C₁₇H₁₉ClN₂O₃ (space group C2)
functional: r2SCAN+rVV10
bulk modulus: 17 GPa

Ba₅PdAg₂ (space group C2/c)
functional: r²SCAN
bulk modulus: 16 GPa

Li8PtO6 (space group R-3)
functional: r²SCAN
bulk modulus: 108 GPa

Y₃NiRh₂In₃ (space group P-62m)
functional: r²SCAN
bulk modulus: 102 GPa

Y₂Hf₂N₃ (space group C2/m)
functional: r²SCAN
bulk modulus: 166 GPa

C₂H₈I₂N₄S₂ (space group C2/c)
functional: r2SCAN+rVV10
bulk modulus: 15 GPa

Th₂Cu (space group I4/mcm)
functional: r²SCAN
bulk modulus: 75 GPa

ZrSe₂ (zirconium(IV) selenide) (space group P2₁/m)
functional: r²SCAN
bulk modulus: 66 GPa

Sc3P2Te (space group P-3m1)
functional: r²SCAN
bulk modulus: 90 GPa

LaCuIn5 (space group P4/mmm)
functional: r²SCAN
bulk modulus: 59 GPa

Bi₃Te₂Se (space group P-3m1)
functional: r2SCAN+rVV10
bulk modulus: 33 GPa

ZrGaSi (space group Cmcm)
functional: r²SCAN
bulk modulus: 119 GPa

Mn₂Pd₅Au₅ (space group C2/m)
functional: r²SCAN
bulk modulus: 159 GPa

Zr₂CoIr₃Si₄ (space group P-4m2)
functional: r²SCAN
bulk modulus: 213 GPa

Co₃NiSb₁₂ (space group R-3)
functional: r²SCAN
bulk modulus: 88 GPa

Ba₂Pd₆BSb (space group R-3m)
functional: r²SCAN
bulk modulus: 88 GPa

Ca₂Pt₃Sn (space group R-3m)
functional: r²SCAN
bulk modulus: 121 GPa

TiTe2 (space group R-3m)
functional: r2SCAN+rVV10
bulk modulus: 28 GPa
measured: TiTe2 (1T, CdI2-type trigonal, P-3m1): bulk modulus = 28.6 GPa (powder, high-pressure synchrotron XRD)

Na3AlSe3 (space group P21/c)
functional: r2SCAN+rVV10
bulk modulus: 26 GPa

Tb₂Cu(SO₄)₂(TeO₃)₂ (space group P-1)
functional: r²SCAN
bulk modulus: 59 GPa

hcp magnesium metal (space group P6₃/mmc)
functional: r²SCAN
bulk modulus: 40 GPa
measured: bulk modulus = 34.1 GPa (hcp)

Ca₆ZnIn₅ (space group Cmmm)
functional: r²SCAN
bulk modulus: 38 GPa

GdTa₄O₁₂ (space group Pm)
functional: r²SCAN
bulk modulus: 115 GPa

Y3Mn2Ga9 (space group Immm)
functional: r²SCAN
bulk modulus: 84 GPa

C₄H₁₀ClNO (space group P-1)
functional: r2SCAN+rVV10
bulk modulus: 14 GPa

CaY2 (space group I4/mmm)
functional: r²SCAN
bulk modulus: 30 GPa

YCoGe₃ (space group Cmmm)
functional: r²SCAN
bulk modulus: 110 GPa

Zr₃NiAl₃Si₂ (space group P-62m)
functional: r²SCAN
bulk modulus: 139 GPa

Sr₂MnNbO₆ (space group I4/m)
functional: r2SCAN+U
bulk modulus: 157 GPa

Sc₃Zr₂Zn (space group P4/mmm)
functional: r²SCAN
bulk modulus: 72 GPa

Mg₂Ir₂Ga₃ (space group C2/m)
functional: r²SCAN
bulk modulus: 103 GPa

Sm3TiSb5 (space group P63/mcm)
functional: r2SCAN+rVV10
bulk modulus: 73 GPa